{"formula": "Ge4Si3C", "sg": "R3m", "case": "(11-20) surface, 5.6 Å film", "xc": "GGA-PBEsol", "remark": "doubtful", "density of electronic states g(E) within roughly 0.2 eV on either side of the Fermi level [states/eV per atom]": 0.287}
{"formula": "CoPd", "sg": "C2/m, No. 12", "lab value": "CoPd (alloy, Fm-3m): ordered moment = 2 μB (for Co, neutron diffuse scattering)", "xc": "r²SCAN", "density of electronic states g(E) within roughly 0.2 eV on either side of the Fermi level [states/eV per atom]": 0.873, "average Fermi velocity [10⁵ m/s]": 3.387, "spin polarization near the Fermi level [%]": -72.01, "maximum site-projected spin moment [μB]": 2.199}